DFT results

At the DFT (LDA) level, monoclinic MoBr4 (molybdenum(IV) bromide) in C2/m (uniaxial strain ∥ [001]: +1.6%, transverse dimensions constant) shows a net moment of 0.0 μB per atom.
According to LDA (VWN), Fe4ZnGa in C2/m (spins parallel) has a net moment of 1.4 μB per atom.
According to optB88-vdW+SOC, cubic Co7Sn in Fm-3m (lattice fixed to that of Pd7Sn) has a net moment of 1.4 μB per atom.
According to PBEsol+SOC, rhombohedral ScTi2NiO6 in R3 has a net moment of 0.1 μB per atom.
According to DFT-PBEsol, cubic VCrMnGe in F-43m (-3.6% [110] uniaxial strain) (remark: doubtful) has a net moment of 0.5 μB per atom.
At the MS2 level, rhombohedral MgLa2CoO6 in R-3 (+1.6% [0001] uniaxial strain) shows a net moment of 0.1 μB per atom.
When BiFeO3 (perovskite) is measured, the saturation moment per atom is 0.01 μB (in a saturating field, 5 K, weak ferromagnetism of canted antiferromagnet, epitaxial film, SQUID magnetometry). According to SCAN, tetragonal BiFeO3 (BFO) in P4mm has a net moment of 0.0 μB per atom.
At the vdW-DF-cx level, tetragonal SrCoCuGe2 in I-4m2 shows a net moment of 0.1 μB per atom.
According to DFT (LDA), La2MnFeO6 in R-3 has a net moment of 0.0 μB per atom.
According to DFT-HSE06, trigonal MoVTe4 in P-3m1 (+2% (0001) biaxial strain, out-of-plane dimension fixed) has a net moment of 0.2 μB per atom.
According to DFT-PBEsol, tetragonal U2N2Te in I4/mmm has a net moment of 0.8 μB per atom.
According to DFT-r2SCAN, tetragonal MnZn2 in P4/mmm (remark: not the ground state) has a net moment of 1.1 μB per atom.
When USSe (Pnma) is measured, the net moment is 0.363 μB/atom (at 2 K, by SQUID magnetometry, on a single crystal). At the DFT-HSE06 level, orthorhombic USSe in Pnma (uniaxial strain ∥ [100]: +1.5%, transverse dimensions constant) shows a net moment of 0.7 μB per atom.
At the MN15 level, rhombohedral CrGaF6 in R-3 shows a net moment of 0.4 μB per atom.
According to DFT-HSE06, monoclinic GdY3Al4O12 in Pm has a net moment of 0.3 μB per atom.
At the DFT (LDA) level, rhombohedral CrWN2 in R3m (spiral order, spins rotating in 120° steps) shows a net moment of 0.0 μB per atom.
According to DFT-PBEsol, trigonal CoNi3Ag2 in P3m1 has a net moment of 0.6 μB per atom.
At the DFT (LDA) level, UFe4C4 in I4/m shows a net moment of 0.3 μB per atom.
At the rev-vdW-DF2 level, trigonal ZrV2Se6 in P-31m shows a net moment of 0.2 μB per atom.
At the optB88-vdW level, Sc4Mn4PbSi3 in I4mm (spins alternating (101) planes) shows a net moment of 0.0 μB per atom.
At the OFR2 level, tetragonal NpAu2Sn2 in I4/mmm (remark: not the ground state) shows a net moment of 0.8 μB per atom.
At the DFT (LDA) level, MnNF in Pmn21 shows a net moment of 0.0 μB per atom.
At the DFT-PBEsol level, MoAu4 in C2/m shows a net moment of 0.0 μB per atom.
At the DFT-PBEsol level, Mn5B3 in I4/mcm shows a net moment of 0.8 μB per atom.